DFT results

Task: estimate the PBE result for BiFe2O6Sb (Cm) ((100) plane strained biaxially by -2%) (remark: doubtful).
Answer: computed bandgap energy 0.0 eV

Task: estimate the MACE-MPA-0 (machine-learned potential) result for Au2CuSn3 (C2/m) (-2% uniaxial strain along [010]).
Answer: strain energy per atom 1.122 meV atom⁻¹ and uniaxial normal stress (compression negative) -0.780 GPa

Q: What does non-SCC DFTB (tight binding) give for SiO2 (silica) (P6_322) ((0001) plane strained biaxially by +2.4%)?
A: The wavenumber of the lowest-lying optical phonon at the Brillouin zone centre (negative if imaginary) is -44.11 cm^-1.

Experiment gives Fe (Fm-3m) a volume of 11.58 Å³/atom (diffraction).
Task: estimate the PBE result for fcc iron (remark: not the ground state; doubtful).
Answer: volume 11 Å^3/atom

Task: estimate the AM05 result for C15 CaPd2.
Answer: computed bandgap energy 0.0 eV

Measurements on In2O3 (R-3c) find a volume of 12.61 Å³/atom (diffraction).
Task: estimate the LDA result for In2O3 (indium oxide) (Pnma).
Answer: volume 11 Å^3/atom

Task: estimate the SevenNet-l3i5 (machine-learned potential) result for ordered Zr0.25Hf0.75N (R-3m).
Answer: formation energy -1.8 eV/atom

Q: What does LDA give for ordered HgS0.2Te0.8 (R3m)?
A: The formation energy is -0.1 eV/atom.